First-principles data

1. trigonal Ba6Mg6As5PH6 in P31m, No. 157: r²SCAN formation energy -1.0 eV/atom
2. montebrasite (LiHAlPO5), Pb_Al (site 1 of 2), 1 in every 4 substituted: optB86b-vdW net spin moment of the cell 0.980 μB, largest spin moment on one atom 0.292 μB
3. rhombohedral Sn3CuAg2 intermetallic in R-3c, No. 167: AM05 density of states within about 0.4 eV of the Fermi level 0.377 states/eV per atom
4. hexagonal Ba3As2P in P-62m, No. 189, neutral V_Ba (site 1 of 2), cell size N_atoms = 36: r2SCAN+D3(BJ) net spin moment of the cell 2 μB, largest spin moment on one atom 0.169 μB
5. monoclinic Sb6Se2Te7 in Cm, No. 8, neutral V_Sb (site 3 of 6), 45 atoms per supercell, pure elements as reference: DFT-LDA (remark: doubtful: it includes the strain energy of another functional's geometry) formation energy 1.7 eV
6. trigonal CsGeBiBr6 in P312, No. 149, Te_Br, 1 in every 18 substituted: GGA-PBEsol substitution energy 2.3 eV
7. Ba2Al3GaO8 in P3: GGA-PBEsol mean electronic relative permittivity 3.160, long-wavelength refractive index (mean over directions) 1.778, birefringence (extraordinary less ordinary index) 0.003
8. monoclinic Mo2Ru3Co intermetallic in Cm, No. 8: r²SCAN lattice constant a 4.711 Å, lattice constant b 2.717 Å, lattice constant c 12.95 Å, density 11.10 g/cm³, mean distance to the nearest neighbour 2.638 Å, mean distance from Co to its 12 nearest neighbours 2.662 Å
9. trigonal Zn3S2Se(11-20) slab in P3m1, No. 156, 3.9 Å thick layer: PBEsol+D3(BJ) electron affinity 3.3 eV
10. α-PbO2 in Pbcn, P substituting for O, 1 in 16: GGA-PBEsol substitution energy 1.6 eV
11. wurtzite-derived Mg2PN3, Au_P, 1 in every 6 substituted: HSE theoretical widest gap near the Fermi level 2.743 eV, theoretical gap between filled and empty levels 1.084 eV, net spin moment of the cell 2 μB, largest spin moment on one atom 0.455 μB [observed: undoped Mg2PN3 (Cmc21): optical gap = 5.0 eV (at an unstated temperature, by diffuse reflectance spectroscopy)]
12. MgScZr2 in P4mm, (110) surface, 8.9 Å film: HSE work function 3.5 eV
13. orthorhombic NaNb3O8 (sodium niobium oxide) in Ibam, No. 72, W_Nb (8-fold site), 1 in every 6 substituted: r²SCAN (remark: doubtful) substitution energy 2.8 eV
14. trigonal Pt2Ni2Cu2Al9 intermetallic in P-3m1, No. 164, neutral V_Al (next to 6 Al, 4 Cu and 1 Pt), 45 atoms per supercell, pure elements as reference: PET-OMat-S (machine-learned potential) formation energy 1.6 eV
15. orthorhombic Sn4As3S in Cmmm, No. 65, neutral S_Sn (next to 5 As and 1 S), 32 atoms per supercell, pure elements as reference: AM05 (remark: doubtful: it includes the strain energy of another functional's geometry) formation energy 0.9 eV
16. MnGaSn intermetallic, slab cut parallel to the (001) plane, with a thickness of about 12 Å: TASK magnetic moment 1.2 μB/atom
17. triclinic CrSi4P4 in P1, No. 1: TASK density of states within about 0.4 eV of the Fermi level 0.162 states/eV per atom, largest spin moment on one atom 2.522 μB
18. monoclinic GaAl2In2BP6 in Cm, No. 8: r²SCAN formation energy -0.4 eV/atom
19. orthorhombic Ca6Pt5Au intermetallic in Immm, No. 71, (001) surface, 22.0 Å thick layer: optPBE-vdW density of states within about 0.2 eV of the Fermi level 0.201 states/eV per atom
20. orthorhombic Ti3WMo2B4 (titanium tungsten molybdenum boride) in Amm2, No. 38, neutral Mo_Ti (12-fold site), cell size N_atoms = 30: HSE density of states within about 0.4 eV of the Fermi level 0.242 states/eV per atom
21. kotulskite (PdTe): MS1 density of states within about 0.4 eV of the Fermi level 0.497 states/eV per atom
22. rhombohedral PdNi3 intermetallic in R-3m, No. 166, (10-10) surface, 5.9 Å thick layer: r²SCAN density of states within about 0.2 eV of the Fermi level 0.863 states/eV per atom, spin polarisation near the Fermi level -67.04 %, largest spin moment on one atom 1.016 μB
23. LaNi4Zn2 in I4/mmm, (101) surface, 11.7 Å film: HSE density of states within about 0.2 eV of the Fermi level 0.335 states/eV per atom
24. FeAu4 in I4/mmm: GGA-PBEsol magnetic moment 0.6 μB/atom [observed: FeAu4 (alloy, Fm-3m): saturation moment per atom = 0.52 μB (saturation magnetisation at 5 K)]
25. stannite Cu2ZnSiTe4, Be_Si, 1 in every 5 substituted: r²SCAN theoretical widest gap near the Fermi level 0.585 eV, theoretical gap between filled and empty levels 0.000 eV [observed: undoped Cu2ZnSiTe4 (tetragonal, I-42m): band gap = 1.47 eV]
26. orthorhombic SrCu2O3 (strontium copper oxide) in Cmmm, No. 65, P_O (6-fold site), 1 in every 18 substituted: r²SCAN lattice constant a 3.973 Å, lattice constant b 11.54 Å, lattice constant c 3.648 Å, mean distance from the doped site to its 2 nearest neighbours 2.126 Å, change in volume per atom 5.714 %
27. tetragonal TaRu2RhAl2 intermetallic in P4mm, No. 99, neutral Rh_Al (next to 5 Al, 4 Rh, 4 Ru and 1 Ta), cell size N_atoms = 48: r²SCAN density of states within about 0.4 eV of the Fermi level 0.540 states/eV per atom
28. tetragonal Ag8Ga intermetallic in I4/mmm, No. 139, neutral V_Ag (next to 10 Ag and 2 Ga), 27-atom simulation cell, Ga-rich chemical potentials: r2SCAN-L (remark: doubtful: it includes the strain energy of another functional's geometry) formation energy 0.5 eV
29. tetragonal Sr2NiH5 (strontium nickel hydride) in I4mm, No. 107: r²SCAN volume 13 Å³/atom
30. Y2FeGa6 intermetallic, slab cut parallel to the (111) plane, roughly 15 angstroms thick, using the ordered phase's crystallographic axes, outermost gallium atoms replaced by aluminum: GGA-PBEsol mean distance to the nearest neighbour 2.537 Å, height between the outermost atoms 13.05 Å, distance from a replaced site to the nearest atom of the rest of the film 2.440 Å
31. trigonal Tl2ZrF6 (thallium zirconium fluoride) in P-3m1, No. 164, In_Tl, 1 in every 6 substituted: GGA-PBEsol substitution energy 0.4 eV
32. rhombohedral NaBa3SbO6 in R-3c, No. 167: AM05 theoretical widest gap near the Fermi level 3.139 eV, theoretical gap between filled and empty levels 3.139 eV